MgPd$_2$Cu intermetallic (P4/mmm); OFR2; volume: 14.1 Å³/atom
β-TaNO (P21/c), +1.6% biaxial strain in the (010) plane; PET-OMAD-S+D3(BJ) (machine-learned potential); volume: 10.6 Å³/atom; vs measured: unstrained TaNO (P21/c): volume = 10.76 Å³/atom (diffraction)
VAu intermetallic (Pmma); PET-MAD-S 1.6 (machine-learned potential); formation energy: 0.02 eV/atom
strontium ruthenium zinc oxide (Sr$_2$RuZnO$_6$) (I4/m); DFT-r2SCAN; density of states within about 0.2 eV of the Fermi level: 0.410 states/eV per atom; spin polarisation near the Fermi level: 100 %; largest spin moment on one atom: 1.208 μB
silver mercury gallium sulfide (AgHg$_2$GaS$_4$) (I$\bar{4}$2m), +2% (001) biaxial strain, out-of-plane dimension fixed; DFT-r2SCAN; calculated smallest direct gap: 0.453 eV
AgC2N3 (Pnma); DFT-PBEsol; volume: 15.3 Å³/atom; vs measured: volume = 14.53 Å³/atom (diffraction)
K2NiF4-type Ca$_2$SiO$_4$, [001]–[100] shear strain: +4.5%; MACE-MPA-0 (machine-learned potential); lowest optical phonon at the zone centre (negative if imaginary): 180.5 cm⁻¹
Li1 Na1 Rb2 Se4 Zn2 (C222); DFT-PBEsol (remark: without LO-TO splitting); highest zone-center phonon frequency: 390 cm-1
Ga3NPAs (P3m1), at 10 GPa; DFT-PBEsol; volume: 16.3 Å³/atom
molybdenum selenide (MoSe$_3$) (P6$_3$22); PET-MAD-S 1.6 (machine-learned potential) (remark: without LO-TO splitting); highest zone-center phonon frequency: 279 cm-1
S3 Sb1 Sc3 (Cm); DFT-PBEsol; volume: 30.7 Å³/atom
ZrTiSi (I4/mmm); DFT-HSE06; volume: 17.4 Å³/atom
zirconium sulfide (ZrS$_3$) (P2$_1$/m), (001) biaxial strain, ε = -1.2%; B1WC; calculated band gap: 1.86 eV; vs measured: unstrained ZrS3 (ZrSe3 type, P21/m): optical gap = 2.2 eV (optical absorption)
potassium lead antimonide (KPbSb) (P4/nmm); DFT-PBEsol; density of states within about 0.2 eV of the Fermi level: 0.379 states/eV per atom
Ga4 Ge1 Se2 Si1 (I$\bar{4}$); r2SCAN+D3(BJ); volume: 23.1 Å³/atom
PdAg8 (I4/mmm); DFT-HSE06; calculated band gap: 0.00 eV